First-principles data

PBE gives As replacing Se in rock salt PbSe (Fm3̄m) (1-in-16 replacement) a substitution energy of 1.67 eV.
PBE0 predicts that Au replacing Cd (next to 3 S and 1 Se) in Cd2 S1 Se1 (P3m1) (1-in-18 replacement) has a calculated largest energy gap near the Fermi level of 1.044 eV, a calculated electronic gap between occupied and empty levels of 1.037 eV, a total spin moment ms of the cell of 1 μB and a maximum local spin moment of 0.223 μB.
PBE+D3(BJ) predicts that a neutral Al vacancy (site 4 of 4) in Al4TeSeS2 (P3m1) (32-atom cell) has a mean radial shift ⟨Δr⟩ of the defect's first neighbours (negative if inward) of -0.247 angstrom and a maximum atomic displacement in the host lattice of 1.728 angstrom.
PBE+D3(BJ) gives a (001) slab of Ge (H-passivated thin film, t = 15.6 Å) a calculated lowest direct band-gap energy E_dir of 0.710 eV.
PBE+D3(BJ) gives W2SSe3 (P3m1) an a of 3.248 angstrom and a c-axis lattice parameter of 12.62 angstrom.
revPBE predicts that a (100) slab of Al4 As2 Ga1 P3 (Imm2) (5.9 Å thick layer) has a calculated lowest direct band-gap energy E_dir of 0.645 eV.
PBEsol gives the (10-11) surface of ilmenite-type NaNbO3 (R-3) (8.9 Å film) an electron affinity (EA) of 2.63 eV.
PBE predicts that a (110) slab of Ge1 O4 Zn2 (I4̄2d) (12.6 Å thick layer) (remark: doubtful: it includes the strain energy of another functional's geometry) has an E_surf of 0.80 J/m2.
Experiment gives CrP (Pnma) a volume of 12.47 Å³/atom (diffraction). PBE gives MnP-type CrP a cell volume per atom of 12.2 Å³ per atom.
PBE predicts that P2 Sb1 Sn1 Sr2 (P4mm) has a polycrystalline shear modulus in the Voigt-Reuss-Hill approximation of 22.49 GPa, a Young's modulus (Voigt–Reuss–Hill average) of 57.39 GPa, a C11 of 68.67 GPa, a C12 of 43.94 GPa, a C13 of 13.09 GPa and a C33 of 106.3 GPa.
HSE06@PBE gives a (112̄0) slab of Cd1 Mg1 S1 Se1 (P3m1) (12.5 Å thick layer) an electron affinity (EA) of 3.78 eV.
PBEsol predicts that a neutral As-on-Nb antisite (next to 2 As and 4 P) in As1 Nb2 P1 (Imm2) (36-atom supercell) has a D(E) averaged from about 0.4 eV below to about 0.4 eV above EF of 0.378 states/eV per atom.
optB88-vdW predicts that a (112̄0) slab of Cd1 Sb2 Sn1 (P3m1) (9.2 Å thick layer) has a calculated VBM–CBM gap of 0.24 eV.
vdW-DF2 predicts that a (101) slab of Ba3 In2 O6 (I4/mmm) (8.2 Å thick layer) (remark: doubtful: it includes the strain energy of another functional's geometry) has an E_surf of 0.67 J/m2.
LDA predicts that C1 Hf1 N1 W1 (P31m) has a volumetric mass density of 14.94 g/cm³, an average nearest-neighbor distance of 2.190 angstrom, an a of 5.110 angstrom, a c-axis lattice parameter of 5.725 angstrom, an average distance from N to its 6 nearest neighbors of 2.227 angstrom and an average distance from C to its 6 nearest neighbors of 2.226 angstrom.
PBE predicts that Mn3 Sn1 (P6₃/mmc) (remark: doubtful) has a D(E) averaged from about 0.2 eV below to about 0.2 eV above EF of 0.927 states/eV per atom and a spin polarization near EF of 19.53 %.